According to PBE, Au2PbP2 (gold lead phosphide) in Cmcm, No. 63 has a lattice parameter a of 3.306 Å, a cell length b of 11.54 Å, a c of 11.34 Å, a ρ of 10.18 g/cc and an average nearest-neighbour interatomic distance of 2.424 Å. When Au2PbP2 (Cmcm) is measured, a = 3.236, b = 11.371, c = 11.218 Å (diffraction, on the paper's own axes).
According to PBE+U, Na3PtMnO4 (sodium platinum manganese oxide) in Cmcm, No. 63 has a lattice parameter a of 5.799 Å, a cell length b of 8.202 Å and a c of 10.97 Å.
According to PBE, YSc2In2N5 (yttrium scandium indium nitride) in Cm, No. 8 has a lattice parameter a of 10.94 Å, a cell length b of 3.313 Å, a c of 8.063 Å, a ρ of 6.206 g/cc, an average nearest-neighbour interatomic distance of 2.285 Å and a conventional-cell β of 118.8 deg.
At the PBEsol level, Sc3In2AlN6 in P3m1 (-0.75% biaxial strain in the (0001) plane) shows a lattice parameter a of 3.139 Å, a c of 15.53 Å, a ρ of 5.957 g/cc, an average nearest-neighbour interatomic distance of 2.209 Å, a min. N–1NN distance of 2.116 Å and a maximum first-shell bond length around nitrogen of 2.312 Å.
According to PBE, BaHfAl4 in F-43m has a lattice parameter a of 7.985 Å, a ρ of 5.528 g/cc, an average nearest-neighbour interatomic distance of 2.975 Å, a min. Al–1NN distance of 2.807 Å and a maximum first-shell bond length around aluminum of 2.840 Å.
At the PBEsol level, a sheet of Cr2F3Cl3 shows a lattice parameter a of 5.563 Å, an average nearest-neighbour interatomic distance of 2.087 Å, a z_max − z_min of the atomic positions of 2.346 Å, a min. Cr–1NN distance of 1.959 Å and a maximum first-shell bond length around chromium of 1.959 Å.
According to PBEsol, In6P3As2Sb in P-4m2 (at 4 GPa) has a lattice parameter a of 4.193 Å, a c of 17.73 Å, a ρ of 5.610 g/cc, an average nearest-neighbour interatomic distance of 2.542 Å, a min. P–1NN distance of 2.517 Å and a maximum first-shell bond length around phosphorus of 2.518 Å.
According to PBEsol, Cd2SSe in R3m, No. 160 has a lattice parameter a of 4.212 Å, a c of 20.68 Å, a ρ of 5.266 g/cc, an average nearest-neighbour interatomic distance of 2.553 Å, a min. Cd–1NN distance of 2.524 Å and a maximum first-shell bond length around cadmium of 2.637 Å.